Simulation summary

At the PBEsol level, rhombohedral SrZrPt2Bi2 (R3m) (+1.5% biaxial strain in the (0001) plane) shows a mean atomic volume of 25 Å³/atom.

At the PBE0@PBE level, orthorhombic GaAl4P5 (Imm2) (+0.5% uniaxial strain along [010]) shows a calculated band-gap energy of 2.9 eV.

According to rev-vdW-DF2, PbSnSbH (Amm2) (on the lattice of PbSnSbF) has a mean nearest-neighbour distance of 2.866 Å and a H-site bond length averaged over the 4 nearest neighbours of 2.650 Å.

According to MACE-MPA-0 (machine-learned potential), NaCl-type SnSb (+1% uniaxial strain along [111]) has a strain energy Es of 0.300 meV/atom and a uniaxial stress (+ tensile, − compressive) of 0.332 GPa.

At the revTPSS level, tetragonal CuGaO2 (P4/mmm) (remark: doubtful: it includes the strain energy of another functional's geometry) shows an enthalpy of formation of -0.8 eV/atom.

At the HSE06@PBE level, K2SnCl6 (P21/c) shows a calculated band-gap energy of 4.2 eV.

According to PBEsol, cubic KBaH3 (Pm-3m) has a lowest optical-branch frequency at the BZ center (negative for an imaginary mode) of -487.4 1/cm.

At the LDA level, antifluorite K2Se (Fm-3m) (+1.5% biaxial strain in the (001) plane) shows a calculated band-gap energy of 1.9 eV.

According to r2SCAN+rVV10, 1T-TaSe2 (P-3m1) has a mean atomic volume of 22 Å³/atom. As measured, TaSe2 (P63/mmc) has a volume of 21.75 Å³/atom (diffraction).

At the PBE level, hexagonal Mg2ZnO3 (P-6m2) shows a hole effective mass (harmonic mean over directions) of 1.758 mₑ.

At the PBE level, orthorhombic Li2Ca2SbAs (Pmm2) (+2.4% uniaxial strain along [100]) shows a mean atomic volume of 24 Å³/atom.

At the SevenNet-l3i5 (machine-learned potential) level, hexagonal PtWSi (P-62m) (at 3 GPa) shows a mean atomic volume of 15 Å³/atom.